{"compound": "ZnAlON", "space_group": "Pmc21, no. 26", "method": "r2SCANh", "net moment [μB/atom]": 0.0}
{"compound": "Zr4BN3", "space_group": "R-3m, no. 166", "system": "(01-18) slab", "method": "r2SCAN", "surface energy [J/m2]": 1.5}
{"compound": "Ce3O2Se3", "space_group": "I4/mmm, no. 139", "system": "temperature: 1200", "method": "PET-OMat", "difference between the largest and the smallest expansion along the cell's axes, from 300 K to 1200 K, in dynamics under a universal potential [10⁻⁶/K]": 5.1}
{"compound": "Ca2Zn3Ga", "space_group": "Cm, no. 8", "method": "r2SCAN", "shear modulus [GPa]": 34, "Young's modulus [GPa]": 84}
{"compound": "LiTiO2", "space_group": "I41/amd", "method": "r2SCAN", "density [g/cm³]": 4.18, "energy above competing phases [meV/atom]": -18, "cohesive energy [eV/atom]": 5.86, "states at Fermi level [per eV per atom]": 0.26, "expt.": "LiTiO2 (Fm-3m): density 3.8 g/cm³ (powder, cubic, disordered Li and Ti)"}
{"compound": "Ca5MgO6", "space_group": "C2/m, no. 12", "method": "GW (G0W0@r2SCAN)", "computed band gap [eV]": 6.8}
{"compound": "MnCo5Al2", "space_group": "P4/mmm", "method": "r2SCAN", "density [g/cm³]": 7.32, "energy above competing phases [meV/atom]": -2, "cohesive energy [eV/atom]": 4.57, "states at Fermi level [per eV per atom]": 0.23}
{"compound": "BeGeN2", "space_group": "Pna21, no. 33", "method": "DD-RSH-CAM with spin-orbit coupling", "computed band gap [eV]": 5.7, "expt.": "BeGeN2 (Pmc21): band gap 4.9 eV (powder, diffuse reflectance)"}
{"compound": "AgCuHgGeS4", "space_group": "I-4", "method": "HSE06 with spin-orbit coupling where it matters, at 300 K", "density-of-states mass of the holes in HSE06 [mₑ]": 1.26}
{"compound": "ordered Hf0.25Ti0.75N", "space_group": "Cmmm, no. 65", "system": "single oxygen impurity atom", "method": "r2SCAN", "heat of solution of O on N's site [eV]": -4.58, "heat of solution of O on N's site at saturation [eV]": 0.67, "change of volume by one atom of O on N's site [Å³]": 1.0}
{"compound": "Ga10Sn2O19", "space_group": "Cmc21, no. 36", "method": "the study of doping limits (r2SCAN, against HSE06's band edges)", "n-type doping limit below the conduction-band bottom [eV]": 1.05, "p-type doping limit above the valence-band top [eV]": 2.07}
{"compound": "ZrMoO4", "space_group": "P2/c, no. 13", "method": "r2SCAN+U", "remark": "the magnetic order is undecided", "largest atomic moment [μB]": 1.12, "magnetisation [T]": 0.32, "lead of parallel spins over the best other order [meV per magnetic atom]": 0.0}
{"compound": "orthorhombic barium metaniobate", "space_group": "C2221, no. 20", "system": "(011) slab", "method": "band alignment (HSE06, as a correction to r2SCAN)", "remark": "from the mean of two faces 0.9 eV apart; about 1.0 eV less on a face of like energy", "barrier for holes from cubic SiC by HSE06 [eV]": 1.09, "limiting barrier from cubic SiC by HSE06 at the most stable face [eV]": 1.09}
{"compound": "Ti4WC5", "space_group": "I4/m, no. 87", "method": "r2SCAN", "density [g/cm³]": 7.15, "energy above competing phases [meV/atom]": 4, "cohesive energy [eV/atom]": 7.32, "states at Fermi level [per eV per atom]": 0.26}
{"compound": "K2AuSb", "space_group": "Cmcm, no. 63", "method": "r2SCAN", "volume [Å³/atom]": 34}
{"compound": "ScFe2SiC", "space_group": "Cmcm, no. 63", "method": "r2SCAN", "net moment [μB/atom]": 0.0}